DFT results

With r²SCAN, we obtain for Na2TaH6 (sodium tantalum hydride) (space group P-62m, hexagonal) a magnetic moment of 0.00 μB per atom. With r²SCAN, we obtain for Ca2Pb3O8 (calcium lead oxide) (space group C2/m, monoclinic) a density of 6.54 g/cm³, an energy above competing phases of 119 meV/atom and a cohesive energy of 4.33 eV/atom. Calculations on Li2SrZr2N4 (lithium strontium zirconium nitride) (space group R-3m, rhombohedral) with HSE yield a theoretical band gap of 1.76 eV. With PBE0, we obtain for LaZrNbO6 (lanthanum zirconium niobium oxide) (space group P312, trigonal) a theoretical band gap of 6.15 eV. Calculations on AgZnAuSiTe4 (space group I-4, tetragonal) with r²SCAN yield a bulk modulus of 52 GPa. With r²SCAN, we obtain for LiMoN2 (lithium molybdenum nitride) (space group P6_3/mmc, hexagonal) a formation energy of -0.65 eV per atom. Experimentally, LiMoN2 (R3) has a formation enthalpy of -390 kJ/mol (high-temperature calorimetry). With r2SCAN+rVV10, we obtain for Ba4Bi2Te (barium bismuth telluride) (space group I-42d, tetragonal) a volume of 41.9 Å³ per atom. Calculations on ullmannite-type BiIrSe with Meep, on r2SCAN with the gap of HSE06 yield a wire-grid extinction ratio at 365 nm of 46.1 dB and a wire-grid transmittance at 365 nm of 61 %. With r²SCAN, we obtain for intermetallic Zn2GaAl (space group P4/mmm, tetragonal) a root-mean-square Fermi velocity of 16.56 10⁵ m/s, a plasma frequency along a of 11.88 eV, a plasma frequency along b of 11.88 eV and a plasma frequency along c of 11.27 eV. Calculations on a (0001)-oriented surface of TlScTe2 (thallium scandium telluride) (space group R-3m, rhombohedral) with r²SCAN (remark: may be polar) yield a surface energy of 0.56 J/m². With optB86b-vdW, we obtain for BaBiAu2Te2 (space group P-3m1) a density of 8.96 g/cm³, an energy above competing phases of 129 meV/atom and a states at Fermi level of 0.11 per eV per atom. Calculations on Ge2As2S7(001) (space group Fdd2, orthorhombic) with r²SCAN yield a surface energy of 0.23 J/m².